DFT results

compound, theory, formation energy [eV per atom], lab value
L21 AlTiCo₂, GGA-PBE, -0.62, "formation enthalpy = -220 kJ/mol, or -0.57 eV/atom (powder, 298 K, high-temperature direct synthesis calorimetry)"